We ran DFT (PBEsol) on IrRhCo₂ [P2/m] and found that its magnetic moment per atom is 1.2 μB per atom. When TiNiGe [Pnma] is calculated with MACE-MPA-0 (machine-learned potential), the heat of formation is -0.7 eV per atom. We ran r2SCAN meta-GGA on La₂Y₂Lu₂O₉ [P3m1] (+1.2% uniaxial deformation along [0001]) (remark: doubtful) and found that its hole eff. mass (directional harmonic avg.) is 6.623 m_0. We ran MACE-MPA-0 (machine-learned potential) on ordered Hf₀.₇₅Zr₀.₂₅O₂ [Pmm2] ((100) in-plane biaxial strain of +2.4%) and found that its mean atomic volume is 12 A^3/atom. When rhombohedral CsGeCl₃ (uniaxial [11̄00] strain of +1.5%, laterally clamped) is calculated with GW (G0W0@LDA), the calculated Eg (direct) is 3.837 eV. We ran HSE06@PBE on MgSnSi₂O₇ [C2] (+1.12% shear, axes [001] and [010]) and found that its calculated VBM–CBM gap is 5.1 eV. When 3C-SiC is calculated with PET-MAD-S 1.6 (machine-learned potential), the heat of formation is -0.3 eV per atom. As measured, SiC (F-43m) has a formation enthalpy of -62.7 kJ/mol (3C, 298 K). When YGaAl₂N₄ [C2/m] (uniaxial [100] strain of +1%, laterally clamped) is calculated with HSE06@PBE, the calculated Eg (direct) is 3.094 eV. When GaAl7As4Sb4 [Cm] (+1.5% biaxial strain in the (100) plane) is calculated with DFT (PBEsol), the maximum first-shell bond length around arsenic is 2.532 Å and the strain perpendicular to the (100) plane is -0.696 %. We ran HSEsol on MgI₂ [R3̄m] and found that its calculated Eg (direct) is 4.575 eV. We ran r2SCAN meta-GGA on Na₂BaNBr [P4/mmm] (same cell size and shape as Na₂BaNI) and found that its calculated VBM–CBM gap is 0.0 eV. We ran rev-vdW-DF2 on Hf₃Si₃N₈ [R3̄m] and found that its mean atomic volume is 11 A^3/atom. When Ruddlesden–Popper Sr₃Ru₂O₇ [I4/mmm] (-1% uniaxial deformation along [100]) is calculated with DFT (PBE), the magnetic moment per atom is 0.3 μB per atom. When TiMo₃N₄ [P2/m] ((001) in-plane biaxial strain of +1.6%) is calculated with SevenNet-l3i5 (machine-learned potential), the strain-induced change in total energy is 8.127 meV/atom and the average of the two in-plane principal stresses (tension taken as positive) is 7.669 GPa. When Te-I is calculated with optB88-vdW (remark: without LO-TO splitting), the ω_max(Γ) is 127 1/cm. In experiments on it, the highest zone-centre phonon is 140 cm⁻¹ (trigonal, 300 K, Raman scattering). When WCoCuAl [Pmm2] is calculated with r2SCAN meta-GGA, the theoretical density is 10.93 g cm⁻³, the average nearest-neighbor distance is 2.463 Å, the cell length a is 2.797 Å, the lattice constant b is 2.799 Å, the c lattice constant is 6.466 Å and the W-site bond length averaged over the 12 nearest neighbours is 2.731 Å. When ZnGa₆SiN₈ [P4̄2m] (+2.4% shear, axes [110] and [001]) is calculated with HSE06@PBE, the calculated VBM–CBM gap is 3.1 eV. When LiZnB₂ [P6̄m2] (2 GPa) is calculated with DFT (PBEsol), the calculated VBM–CBM gap is 0.0 eV. We ran r2SCAN meta-GGA on Ca₅Ga₂As₆ [Pbam] (2 GPa) and found that its mean atomic volume is 23 A^3/atom. In the lab, Ca5Ga2As6 (Pbam) at ambient pressure shows a volume of 23.90 Å³/atom (diffraction). We ran LAK on Ga₃AsSb₂ [Imm2] (+1.8% shear, axes [010] and [001]) and found that its calculated VBM–CBM gap is 0.6 eV. We ran HSEsol on Sc2InN3 [P-3m1] and found that its calculated Eg (direct) is 2.595 eV. When TlInP₂ [R3m] ((112̄0) in-plane biaxial strain of -2%) is calculated with r2SCAN meta-GGA (remark: doubtful: the gap is so narrow that the bands may be crossed or inverted), the calculated Eg (direct) is 0.081 eV. When RuFeCoSi [F4̄3m] is calculated with r2SCAN meta-GGA, the mean Fermi velocity ⟨vF⟩ is 5.951 10⁵ m/s and the largest local spin magnetic moment μ_spin is 3.090 Bohr magnetons. We ran DFT (PBEsol) on Li2In2SeS3 [C2] (remark: without LO-TO splitting) and found that its ω_max(Γ) is 375 1/cm. When HgZn₃Se₂Te₂ [Pmm2] (+1% uniaxial deformation along [100]) is calculated with WC, the electron effective mass m* is 0.04 m_0. When Zr₆Fe₁₆Si₇ [Fm3̄m] is calculated with DFT (PBE), the magnetic moment per atom is 0.2 μB per atom. We ran MACE-MPA-0 (machine-learned potential) on TiNbO₄ [P4̄2₁m] and found that its compression modulus is 195 GPa. We ran optB88-vdW on ordered Ge₀.₄Sn₀.₆ [R3̄m] and found that its mean atomic volume is 31 A^3/atom. When AuAg [Pm] (+1.5% shear, axes [010] and [001]) is calculated with DFT (PBE), the calculated VBM–CBM gap is 0.0 eV. We ran PBE+D3(BJ) on LaAlTe₃ [I4̄m2] and found that its mean atomic volume is 36 A^3/atom. We ran r2SCAN meta-GGA on Sr₄MnTaO₈ [Cmmm] and found that its largest local spin magnetic moment μ_spin is 3.720 Bohr magnetons. We ran r2SCAN+rVV10 on LiGaSSe [P3m1] ((0001) in-plane biaxial strain of +1%) and found that its density of states N(E) averaged over approximately EF ± 0.2 eV is 0.159 states/eV per atom.